First-principles data

Compound  Symmetry  Case  experiment  Method  Remark  Result
Mg4Bi2BrCl  P2/m  -  -  PET-OMat-S (machine-learned potential)  doubtful: the cells may differ in a second way, such as a distortion that only some of them made, so their differences needn't come from the stated change  lowest Γ-point phonon frequency excluding acoustic modes (imaginary reported as negative) -26.48 cm-1
trigonal CdMgS4Zn2  P3m1, #156  +1.5% biaxial strain parallel to (0001)  -  CHGNet 0.3.0 (machine-learned potential)  -  volume 22.7 Å³ per atom
tetragonal Mg6N2PSb  P4/mmm, #123  -  -  PBE+D3(BJ)  -  computed band gap 1.19 eV
perovskite MnO3Tb  -  -  a = 5.302, b = 5.856, c = 7.4 Å (orthorhombic distorted perovskite, 300 K, Pbnm setting, powder neutron diffraction, on the paper's own axes)  PBE+U  -  lattice parameter along the a axis 5.896 Å; unit cell dimension b 7.491 Å; length of lattice vector c 5.342 Å
Ta3Zr2C5  I4/mmm  -  -  PET-MAD-S 1.6 (machine-learned potential)  -  arithmetic mean of the Voigt and Reuss shear moduli 153.6 GPa; isotropic Young's modulus in the Voigt–Reuss–Hill (VRH) scheme 378.5 GPa; stiffness matrix element C11 434.1 GPa; stiffness matrix element C12 199.9 GPa; stiffness matrix element C13 72.13 GPa; stiffness matrix element C33 563.2 GPa
Cd2MgZnSe4  P2221  -  -  PBE+D3(BJ)  doubtful: it includes the strain energy of another functional's geometry  E_form -0.73 eV atom⁻¹
orthorhombic AgW6  Fmmm, #69  -  -  r²SCAN+rVV10  doubtful: it includes the strain energy of another functional's geometry  E_form 0.21 eV atom⁻¹
orthorhombic O3PdSr2  Immm, #71  +1.5% biaxial strain parallel to (100)  -  GGA-PBE  -  ΔE vs. the undeformed cell 5.564 meV/atom; mean in-plane stress σ∥ (positive = tensile) 3.889 GPa
trigonal Al2Ge2KO8Rb  P3, #143  +1% biaxial strain parallel to (0001)  -  GGA-PBEsol  -  ΔE vs. the undeformed cell 0.797 meV/atom; mean in-plane stress σ∥ (positive = tensile) 1.027 GPa
tetragonal CuNaO2  P4/mmm, #123  -  -  PBE+D3  doubtful: it includes the strain energy of another functional's geometry  E_form -0.77 eV atom⁻¹
Sr2HfNbO6  P4/mmm  -  -  MACE-MPA-0 (machine-learned potential)  -  volume 13.9 Å³ per atom
hexagonal Al2C2Cd3Sn3  P-6m2, #187  at a pressure of 3 GPa  -  DFT-LDA  -  DOS within ~0.2 eV of EF 0.417 states/eV per atom
In2AlSb3  P3m1  -1% uniaxial strain along [11-20]  -  PET-MAD-S 1.6 (machine-learned potential)  -  volume 32.9 Å³ per atom
tetragonal AlCuO2  P4mm, #99  -  -  DFT-LDA  doubtful  DOS within ~0.2 eV of EF 0.272 states/eV per atom
orthorhombic CdF3HMg  Cmcm, #63  -  -  HSE03  -  computed band gap 5.74 eV
fluorite-type PtSn2  -  -  -  GGA-PBEsol  -  DOS within ~0.2 eV of EF 0.338 states/eV per atom; average Fermi velocity 9.043 10⁵ m/s; arithmetic mean of the Voigt and Reuss shear moduli 27.32 GPa; isotropic Young's modulus in the Voigt–Reuss–Hill (VRH) scheme 75.58 GPa; stiffness matrix element C11 152.0 GPa; stiffness matrix element C12 85.94 GPa
rhombohedral C2CaK2O6  R-3m, #166  -3% equibiaxial strain in (10-10), other strain components zero  -  GGA-PBEsol  -  average nearest-neighbor distance ⟨dNN⟩ 1.643 Å; minimum first-shell coordination distance d_min of K 2.739 Å; longest K–neighbour distance in the first coordination sphere 2.909 Å
cubic BEr3Ni2Zn  Fd-3m, #227  -  -  GGA-PBE  -  E_form -0.24 eV atom⁻¹
rhombohedral GaInO3  R-3, #148  -  -  GGA-PBE  -  lattice parameter along the a axis 5.298 Å; length of lattice vector c 14.30 Å; mass per unit volume 6.666 g/cc; average nearest-neighbor distance ⟨dNN⟩ 2.010 Å; minimum first-shell coordination distance d_min of O 1.980 Å; longest O–neighbour distance in the first coordination sphere 2.306 Å
polar orthorhombic O2Zr  -  under uniaxial strain of -1.2% in the [001] direction  unstrained O2Zr (phase not stated): band gap 5.8 eV  GGA-PBEsol  -  computed band gap 3.88 eV
orthorhombic Mg2O5Zn3  Imm2, #44  -1% biaxial strain parallel to (010)  -  GGA-PBEsol  -  effective mass of electrons 0.24 m0
cubic AlRh  Pm-3m, #221  with the lattice vectors of RhIn  -  MACE-MPA-0 (machine-learned potential)  -  arithmetic mean of the Voigt and Reuss shear moduli 29.63 GPa; isotropic Young's modulus in the Voigt–Reuss–Hill (VRH) scheme 74.21 GPa; stiffness matrix element C11 81.01 GPa; stiffness matrix element C12 34.42 GPa; stiffness matrix element C44 34.80 GPa; Poisson's ratio νH in the Hill approximation 0.252
monoclinic Ga5In3N8  Pm, #6  -  -  GGA-PBEsol  -  minimum first-shell coordination distance d_min of In 2.109 Å; longest In–neighbour distance in the first coordination sphere 2.169 Å
tetragonal NiRu5Ti4  P4/mmm, #123  -  -  GGA-PBE  -  DOS within ~0.2 eV of EF 0.745 states/eV per atom; spin polarisation of the electronic states near the Fermi level -12.97 %
cubic H2La  -  -  H2La (Fm-3m): plasma energy 3.88 eV (film, ellipsometry)  GGA-PBEsol  -  stiffness matrix element C44 47.78 GPa; unscreened plasma energy averaged over polarisation directions 3.950 eV; ⟨ρλ⟩ (orientational average) 16.83 10⁻¹⁶ Ω m²; Poisson's ratio νH in the Hill approximation 0.289; polycrystalline P-wave velocity 4.552 km s⁻¹; transverse wave speed cT in a polycrystalline solid 2.481 km s⁻¹
cubic BaKNbO6Zr  F-43m, #216  -  -  SCAN  doubtful  direction-averaged hole mass mh (harmonic mean) 1.404 m0
tetragonal Hf4N5Nb  I4/mmm, #139  +3% biaxial strain parallel to (001)  -  PET-OMat-S (machine-learned potential)  -  ΔE vs. the undeformed cell 34.22 meV/atom; mean in-plane stress σ∥ (positive = tensile) 14.80 GPa
monoclinic O2Sn  C2/c, #15  -  O2Sn (P42/mnm): band gap 3.5 eV (n-type electrode)  RPBE  -  computed direct gap Eg,dir 1.150 eV
orthorhombic InN4Sc3  Cmmm, #65  +1.2% biaxial strain parallel to (001)  -  GGA-PBEsol  -  longest N–neighbour distance in the first coordination sphere 2.361 Å; strain perpendicular to the (001) plane -0.572 %
hexagonal close-packed Ir  -  -3% biaxial strain parallel to (11-20)  -  MACE-MPA-0 (machine-learned potential)  -  ΔE vs. the undeformed cell 55.58 meV/atom; mean in-plane stress σ∥ (positive = tensile) -20.97 GPa
hexagonal CuSe  -  +2.4% biaxial strain parallel to (0001)  -  r²SCAN  -  DOS within ~0.4 eV of EF 0.353 states/eV per atom
trigonal HfMo2ReS8  P3m1, #156  -  -  PBE+D3(BJ)  -  E_form -0.93 eV atom⁻¹